hexagonal KCsS (P63/mmc) / DD-r²SCANH / calculated smallest direct gap 3.554 eV
Mo3N (R-3c) / r²SCAN+SOC / volume 13.1 Å³/atom
zinc-blende gallium(III) nitride, uniaxial strain ε = -1.5% along [111] / DFT-LDA / volume 11.1 Å³/atom; vs observed: unstrained GaN (P63mc): volume = 11.52 Å³/atom (diffraction)
Al4SeS3H4 (P1) / DFT (r2SCAN) (remark: doubtful) / mean electron mass 0.78 m_e
trigonal WSi5C6 (P3m1) / PET-OMAD-S (machine-learned potential) / shear modulus (Hill average) 120.8 GPa / Young's modulus (Hill average) 305.9 GPa / elastic constant C11 408.5 GPa / elastic constant C12 120.0 GPa / elastic constant C13 105.1 GPa / elastic constant C33 487.8 GPa
hexagonal SrHgSi (P63/mmc) / vdW-DF-cx / lowest optical phonon at the zone centre (negative if imaginary) 39.26 cm⁻¹
orthorhombic Cd2BeSeTe2 (Imm2) / HISS+SOC / calculated band gap 1.87 eV
rhombohedral Ba3SnS4O (R3m) / DFT (PBEsol) / mean electron mass 0.50 m_e
VCu2 (P6/mmm) / v2-sregTM / density of states within about 0.2 eV of the Fermi level 0.390 states/eV per atom / mean Fermi velocity 3.714 10⁵ m/s
trigonal TiPd2O6 (P-31m) / DFT (PBEsol) / bulk modulus 224 GPa
rhombohedral ordered Mg0.25Cd0.75S (R3m), -3% (10-10) biaxial strain / hybrid DFT (HSE06) / calculated band gap 2.41 eV
trigonal Ti3S4Se2 (P3m1), constrained to the Ge3S4Se2 lattice / rVV10 / density of states within about 0.2 eV of the Fermi level 0.246 states/eV per atom
CsLi2AsBr6 (R-3) / hybrid DFT (HSE06) / calculated band gap 3.93 eV
CS14 (R-3m), at 3 GPa / HSE06+D3 (remark: without LO-TO splitting) / top optical phonon 1565 cm-1
hexagonal AlSH (P-6m2) / TM / energy of formation -0.22 eV/atom
Na3Ba3P2Sb (P-62m) / DFT (r2SCAN) / density 4.023 g/cm³ / mean distance to the nearest neighbour 3.201 Å / lattice constant a 8.116 Å / lattice constant c 4.809 Å / mean distance from the Ba site to its 7 nearest neighbours 3.450 Å